Simulation summary

## Ca-Pb compound Ca₅Pb₃ in P6₃/mcm
r2SCAN+rVV10 results
density: 5.23 g/cm3
energy relative to competing phases: 29 meV per atom
cohesive energy per atom: 3.22 eV atom⁻¹
total density of states (TDOS) at EF: 0.72 per eV per atom

## TaBS₄ in I4₁/amd
DFT-r2SCAN results
volume: 17.4 A^3/atom

## monoclinic Cu₂SiS₃, no spin
DFT-r2SCAN results
calculated Eg (direct): 1.62 eV
lab value: Cu2SiS3 (Cc): band gap = 2.56 eV (powder)

## kalicinite (KHCO₃)
r2SCAN+rVV10 results
density: 2.28 g/cm3
energy relative to competing phases: -61 meV per atom
cohesive energy per atom: 4.92 eV atom⁻¹
lab value: density = 2.2 g/cm³